DFT results

- δ′-LiAl3(111) slab (space group Pm-3m, #221), 14.0 Å film: PBE+D3 mean density of states in a window of roughly ±0.2 eV centred on EF 0.391 states/eV per atom
- K2WCl6 (dipotassium hexachlorotungstate) (space group Fm-3m, #225): PBEsol unit-cell parameter a 9.677 angstrom [expt.: a = 9.88 Å (K2PtCl6 type)]
- Rh (space group Fm-3m), (111) surface, 6.6 Å film: r2SCAN WF 5.04 eV [expt.: work function = 5.46 eV (single crystal, (111) face, recommended value from a review of measurements)]
- AgAu (space group R-3m), Cu substituting for Ag, 1 in 16: PET-OMat-S (machine-learned potential) substitution energy E_sub 0.26 eV
- SnPt2S2Te3Se, nanosheet: LDA alloy formation energy referenced to the corresponding SnPt2S2Se4 and SnPt2S2Te4 sheets 3.119 meV atom⁻¹
- Hf3Ge2 (space group P4/mbm, #127), neutral V_Hf center (6-fold site), 30-atom cell: PBEsol mean density of states in a window of roughly ±0.4 eV centred on EF 0.644 states/eV per atom
- InGa3Al2N6 (space group Cm), O substituting for N (site 1 of 6), 1 in 12: PBE calculated maximum bandgap in the neighbourhood of the Fermi energy 1.236 eV, calculated highest occupied to lowest unoccupied eigenvalue gap 0.000 eV
- ScAlCS (space group Pmm2), neutral Al-on-Sc antisite, 32-atom cell, from the pure elements: PBEsol (remark: doubtful: it includes the strain energy of another functional's geometry) formation enthalpy 0.87 eV
- BiSbTe3 (space group R3m, #160), nanosheet, 1 layer: PBE0@PBE (remark: doubtful) E_vac − E_VBM 5.56 eV
- chalcopyrite magnesium germanium diphosphide(110) slab, 8.2 Å film: HSE06@PBE calculated energy gap 1.77 eV [expt.: bulk MgGeP2 (sphalerite, F-43m): band gap = 2.0 eV]
- MgZnO2(11-20) slab (space group R3m, #160), 6.5 Å film: rigid-ion Morse (force field) surface energy per unit area 1.28 J m⁻²
- Sc3AlO6 (space group R3, #146): PBEsol cell volume per atom 10.7 Å³/atom